DFT results

Within DFT (r2SCAN), substitutional Ga on the Mg site in MgK<sub>2</sub>C<sub>2</sub>O<sub>6</sub> [R-3m] (1-in-4 replacement) is found to have a net spin moment of the cell of 1 μB and a largest spin moment on one atom of 0.360 μB.
Within DFT (LDA), the (1 1 1) surface of cubic Al<sub>3</sub>Zr (t<sub>film</sub> = 9.4 Å) is found to have a density of states within about 0.2 eV of the Fermi level of 0.364 states/eV per atom.
NaAuBr2 [R-3m] was studied in vdW-DF2, where its mean electron mass equals 0.43 m_e.
Substitutional P on the N site (next to 6 Mo) in Mo<sub>6</sub>Ti<sub>2</sub>CN<sub>3</sub> [C2] (1-in-9 replacement) was studied in DFT (r2SCAN), where its lattice constant a equals 6.092 Å, its lattice constant b equals 8.010 Å, its lattice constant c equals 6.067 Å, its mean distance from the doped site to its 6 nearest neighbours equals 2.300 Å and its change in volume per atom equals 2.842 %.
Ba3AlSb2SO8 [P-1] (close pair) was studied in HSEsol (remark: doubtful: it includes the strain energy of another functional's geometry), where its interaction energy of the pair (negative for attraction) equals -0.648 eV.
Within r2SCAN+SOC, Zn<sub>8</sub>PtCa<sub>3</sub> [R-3m] is found to have a density of states within about 0.4 eV of the Fermi level of 0.399 states/eV per atom.
A (001) film of NbRhPt3 (about 8 Å thick ({110} on the underlying tetragonal axes), with Ti for the outermost Nb) was studied in DFT (PBEsol), where its density of states within about 0.2 eV of the Fermi level equals 0.850 states/eV per atom.
Cd substituting for Al in LiAlO2 [I41/amd] (1 in 10) was studied in DD-RSH-CAM, where its theoretical widest gap near the Fermi level equals 5.956 eV, its theoretical gap between filled and empty levels equals 2.642 eV, its net spin moment of the cell equals 1 μB and its largest spin moment on one atom equals 0.318 μB.
Within HSE12, the (1 0 0) surface of Sr<sub>2</sub>RaF<sub>6</sub> [I4/mmm] (t<sub>film</sub> = 4.2 Å) is found to have a theoretical band gap of 7.81 eV.
Rh<sub>3</sub>Mn<sub>3</sub>LaP<sub>4</sub> [P-6m2] was studied in DFT (r2SCAN), where its density of states within about 0.4 eV of the Fermi level equals 0.521 states/eV per atom, its spin polarisation near the Fermi level equals -14.35 % and its largest spin moment on one atom equals 2.588 μB.
Within DFT (PBEsol), substitutional Zn on the Ga site in Ga<sub>3</sub>Sc<sub>10</sub>As<sub>3</sub> [P-62m] (1-in-6 replacement) is found to have a density of states within about 0.4 eV of the Fermi level of 0.808 states/eV per atom.
Measurements on CoZr (Pm-3m) find a volume of 16.29 Å³/atom (diffraction). CsCl-type CoZr was studied in EAM (force field) (remark: not the ground state), where its volume equals 16.1 Å³/atom.
Substitutional Re on the Pb site in PbO [P4/nmm] (1-in-16 replacement) was studied in r2SCAN+rVV10 (remark: doubtful: it includes the strain energy of another functional's geometry), where its substitution energy equals 2.81 eV.
Br substituting for Te (site 1 of 2) in La8PtAs3Te4 [R-3m] (1 in 8) was studied in HSE03, where its density of states within about 0.4 eV of the Fermi level equals 0.548 states/eV per atom.
A neutral S vacancy (site 6 of 8) in Mg2Cd5ZnS8 [Cm] (32-atom cell, from the pure elements) was studied in N12 (remark: doubtful: it includes the strain energy of another functional's geometry), where its defect formation energy equals 3.29 eV.
Within r2SCAN+rVV10, a neutral Se vacancy (site 1 of 4) in MoNb<sub>2</sub>TaSe<sub>8</sub> [Pmm2] (24 atoms/cell) is found to have a density of states within about 0.4 eV of the Fermi level of 0.415 states/eV per atom.
Within DFT (PBEsol), the (100) surface of CaGa3Al [I4mm] (10.8 Å film) is found to have a work function of 3.94 eV.
The (0 1 0) surface of Co<sub>2</sub>RhSc<sub>3</sub>Ge<sub>3</sub> [Amm2] (t<sub>film</sub> = 5.5 Å) was studied in DFT (PBEsol), where its net moment equals 0.16 μB/atom.
A neutral Co vacancy in TaCo2Al5 [I4/mmm] (40-atom cell) was studied in DFT (PBEsol), where its density of states within about 0.4 eV of the Fermi level equals 0.340 states/eV per atom.
Substitutional La on the Y site in BiCu<sub>2</sub>YO<sub>2</sub>Se<sub>2</sub> [P4mm] (1-in-4 replacement) was studied in DFT (PBEsol), where its substitution energy equals 0.00 eV.
Within r2SCAN+D3(BJ), GaZr<sub>2</sub> [P6<sub>3</sub>/mmc] is found to have a density of states within about 0.2 eV of the Fermi level of 0.862 states/eV per atom.
The (11-20) surface of Cu<sub>4</sub>Ag<sub>3</sub> [R-3m] (t<sub>film</sub> = 5.5 Å) was studied in r2SCAN+SOC (remark: doubtful: the k-mesh, or the interpolation on it, may be too coarse), where its work function equals 4.24 eV.
Within DFT (r2SCAN), a neutral C vacancy in ZrHf<sub>3</sub>C<sub>2</sub>N<sub>2</sub> [C2/m] (32 atoms/cell) is found to have a mean outward shift of the defect site's first shell of neighbours of 0.083 Å and a largest shift of a host atom of 0.102 Å.
A neutral O vacancy in Cu6InO8Cl [Fm-3m] (32-atom cell) was studied in DFT (r2SCAN), where its density of states within about 0.4 eV of the Fermi level equals 0.458 states/eV per atom.